{"formula": "Ga6TeSe2S3", "case": "2D form", "xc": "HSE06@PBE", "remark": "doubtful", "electron affinity [eV]": 3.99}
{"formula": "monoclinic In2AlGa3Sb2As4", "sg": "C2, No. 5", "xc": "DFT (r2SCAN)", "average nearest-neighbor distance around Al (CN = 4) [angstrom]": 2.567, "average nearest-neighbor distance around Ga (CN = 4) [angstrom]": 2.525}
{"formula": "TaNbC2", "sg": "P-6m2", "xc": "DFT-PBE", "lattice constant a [angstrom]": 3.111, "lattice parameter c [angstrom]": 5.358}
{"formula": "3R-MoSSe", "sg": "R3m, No. 160", "case": "2D form, 1 layer", "xc": "r2SCAN+rVV10", "remark": "doubtful", "electron affinity [eV]": 4.43}
{"formula": "WP2", "sg": "Cmc21", "case": "(010) surface, 16.7 Å film", "xc": "DFT-PBE", "surface energy γ [J/m²]": 1.44}
{"formula": "tetragonal Ca2Au2Pb", "sg": "P4/mbm, No. 127", "case": "(100) surface plane, 7.8 Å film", "xc": "PBE+D3", "WF [eV]": 3.27}
{"formula": "rhombohedral LaYGeI2", "sg": "R3m, No. 160", "case": "2D form, 2 layers", "xc": "DFT-PBE", "remark": "doubtful", "electron affinity [eV]": 4.37}
{"formula": "CdZn3O4", "sg": "P3m1", "xc": "DFT-PBEsol", "remark": "doubtful: the gap is so narrow that the bands may be crossed or inverted", "calculated energy band gap [eV]": 0.11, "experiment": "CdZn3O4 (alloy, P63mc): band gap 2.46 eV (film, near-band-edge luminescence)"}